Experiment gives Mn3Sn (P63/mmc) an ordered moment of 3 μB (for Mn, by neutron diffraction). At the AM05 level, Mn3Sn (P63/mmc) (collinear AFM, moments changing sign from one (0001) plane to the next) shows a DOS within ~0.2 eV of EF of 0.721 states/eV per atom, a largest local spin magnetic moment μ_spin of 1.847 μB and an energy difference ΔE with respect to the ferromagnetically initialised state of -37.75 meV per Mn atom. At the PBE+D3(BJ) level, Ti2VS4Se2 (P3m1) (biaxial ε∥ = -2%, (0001) plane) shows a DOS within ~0.2 eV of EF of 0.383 states/eV per atom, a spin polarisation of the electronic states near the Fermi level of 5.41 %, a largest local spin magnetic moment μ_spin of 0.709 μB, an E_strained − E_unstrained of 5.638 meV/atom and a half-trace of the in-plane stress tensor (compression negative) of -2.486 GPa. According to WC, NbRh (P4/mmm) has a DOS within ~0.2 eV of EF of 0.816 states/eV per atom and a mean Fermi velocity ⟨vF⟩ of 6.124 10⁵ m/s. At the DFT (PBEsol) level, Hf3CrN4 (C2/m) shows a DOS within ~0.2 eV of EF of 0.259 states/eV per atom, a spin polarisation of the electronic states near the Fermi level of -53.10 % and a largest local spin magnetic moment μ_spin of 0.924 μB. At the DFT (PBEsol) level, La2MnAlO6 (P4/mmm) (at 4 GPa) shows a DOS within ~0.2 eV of EF of 0.204 states/eV per atom and a spin polarisation of the electronic states near the Fermi level of 64.92 %. According to WC, PtPd4CoSi3 (Pm) (+4.5% [001]/[010] shear strain) has a DOS within ~0.2 eV of EF of 0.461 states/eV per atom, a spin polarisation of the electronic states near the Fermi level of -41.66 % and a largest local spin magnetic moment μ_spin of 0.880 μB. According to DFT-LDA, CaF2-type CoSi2 ((111) in-plane biaxial strain of -1.5%, no out-of-plane cell relaxation) has a DOS within ~0.2 eV of EF of 0.328 states/eV per atom, a mean Fermi velocity ⟨vF⟩ of 7.729 10⁵ m/s, an E_strained − E_unstrained of 8.514 meV/atom and a half-trace of the in-plane stress tensor (compression negative) of -7.661 GPa. According to RPBE, B2 CuZn has a DOS within ~0.2 eV of EF of 0.251 states/eV per atom and a mean Fermi velocity ⟨vF⟩ of 13.58 10⁵ m/s. According to r2SCAN meta-GGA, NbWCO (P3m1) has a DOS within ~0.2 eV of EF of 0.811 states/eV per atom and a mean Fermi velocity ⟨vF⟩ of 2.029 10⁵ m/s. At the DFT (PBE) level, a freestanding sheet of NbMoS3Se (uniaxially strained by -1.5% along a shortest lattice vector) shows a DOS within ~0.2 eV of EF of 0.485 states/eV per atom, an E_strained − E_unstrained of 2.400 meV/atom and a 2D uniaxial stress σ (positive in tension) of -1.630 N/m. According to PBE+D3(BJ), TaSnSe4 (P-3m1) (biaxial ε∥ = +3%, (0001) plane) has a DOS within ~0.2 eV of EF of 0.396 states/eV per atom, an E_strained − E_unstrained of 18.24 meV/atom and a half-trace of the in-plane stress tensor (compression negative) of 3.939 GPa. At the DFT (PBEsol) level, TaW3C2N2 (Pmm2) shows a DOS within ~0.2 eV of EF of 0.212 states/eV per atom. According to DFT (PBEsol), Fe2Co3Ga (P4/mmm) (-1.5% biaxial strain in the (100) plane) has a DOS within ~0.2 eV of EF of 0.544 states/eV per atom, a spin polarisation of the electronic states near the Fermi level of -34.65 %, a largest local spin magnetic moment μ_spin of 2.709 μB and a half-trace of the in-plane stress tensor (compression negative) of -3.585 GPa. According to DFT-LDA, TiMoSi2 (Pmm2) has a DOS within ~0.2 eV of EF of 0.461 states/eV per atom and a mean Fermi velocity ⟨vF⟩ of 5.183 10⁵ m/s. According to DFT (PBEsol), In7Sn (P-6m2) (remark: doubtful) has a DOS within ~0.2 eV of EF of 0.549 states/eV per atom. Experimentally, Fe (Im-3m) has a Young's modulus of 206 GPa (293 K). Experimentally, Fe (α, Im-3m) has a shear modulus of 80 GPa (298 K). At the DFT-LDA level, Fe (Fm-3m) (remark: doubtful) shows a DOS within ~0.2 eV of EF of 1.609 states/eV per atom, a mean Fermi velocity ⟨vF⟩ of 3.809 10⁵ m/s, a polycrystalline shear modulus in the Voigt-Reuss-Hill approximation of 206.2 GPa, an isotropic Young's modulus in the Voigt–Reuss–Hill (VRH) scheme of 516.9 GPa, an elastic stiffness constant C11 of 518.8 GPa and an elastic stiffness constant C12 of 264.3 GPa.